DFT results

When cuprite Cu₂O is calculated with DFT-PBEsol, the lattice constant a is 4.232 Å, the volumetric mass density is 6.271 g cm⁻³ and the average nearest-neighbor distance ⟨dNN⟩ is 1.832 Å. In the lab, it shows a = 4.273 Å (cubic cuprite, single crystal, 300 K, single-crystal synchrotron XRD) and a density of 6.1 g/cm³ (cuprite, specific gravity).
We ran DFT-PBEsol on orthorhombic Al₂In₅PAs₆ (Imm2) and found that its lattice constant a is 4.204 Å, its lattice constant b is 4.204 Å, its unit-cell parameter c is 41.52 Å, its volumetric mass density is 5.018 g cm⁻³, its average nearest-neighbor distance ⟨dNN⟩ is 2.558 Å and its minimum first-shell distance around P is 2.556 Å.
We ran DFT-PBEsol on tetragonal FeVN₂ (P4̄m2) and found that its lattice constant a is 3.061 Å, its unit-cell parameter c is 4.217 Å, its volumetric mass density is 5.665 g cm⁻³ and its average nearest-neighbor distance ⟨dNN⟩ is 1.850 Å.
When EuSr3Ta2O9 (P-3m1) is calculated with PBE+U, the lattice constant a is 5.832 Å and the unit-cell parameter c is 7.977 Å.